Computed values

FeCoPd (space group P3m1) | EAM (force field) (remark: without LO-TO splitting) | ω_max(Γ) 260 1/cm
Ge3S2Se (space group P-3m1) | PET-OMAD-S (machine-learned potential) (remark: without LO-TO splitting) | ω_max(Γ) 240 1/cm
ordered Sc0.6In0.4N (space group R-3m) | PET-OMAD-S (machine-learned potential) (remark: without LO-TO splitting) | ω_max(Γ) 630 1/cm
B1 zirconium mononitride | vdW-DF (remark: without LO-TO splitting) | ω_max(Γ) 458 1/cm
CsCl-type TiRu | PBEsol (remark: without LO-TO splitting) | ω_max(Γ) 230 1/cm
rock-salt SrSe (space group Fm-3m) | r2SCAN (remark: without LO-TO splitting) | ω_max(Γ) 136 1/cm [measured: zone-centre TO phonon = 141 cm⁻¹]
Sr2CaMoO6 (space group Fm-3m), at 1.5 GPa | PET-OMat-S (machine-learned potential) (remark: without LO-TO splitting) | ω_max(Γ) 816 1/cm
CaFe2ZrO6 (space group R32) | rigid-ion Morse (force field) (remark: without LO-TO splitting) | ω_max(Γ) 861 1/cm
SrPbZr2O6 (space group I-42m) | MACE-MPA-0 (machine-learned potential) (remark: without LO-TO splitting) | ω_max(Γ) 758 1/cm
SnTi2SiO8 (space group Cmm2) | SevenNet-0+D3(BJ) (machine-learned potential) (remark: without LO-TO splitting) | ω_max(Γ) 809 1/cm
Si (space group Ia-3), -2% biaxial strain in the (001) plane | PET-OMAD-S (machine-learned potential) (remark: without LO-TO splitting) | ω_max(Γ) 485 1/cm [measured: unstrained Si (diamond cubic, Fd-3m): highest zone-centre phonon = 520 cm⁻¹ (single crystal, micro-Raman)]
w-boron nitride, biaxially strained by +3% in the (0001) plane, cell otherwise fixed | PBE (remark: without LO-TO splitting) | ω_max(Γ) 1072 1/cm [measured: unstrained BN (hexagonal, AA' stacking, P63/mmc): highest zone-centre phonon = 1367 cm⁻¹ (infrared spectroscopy)]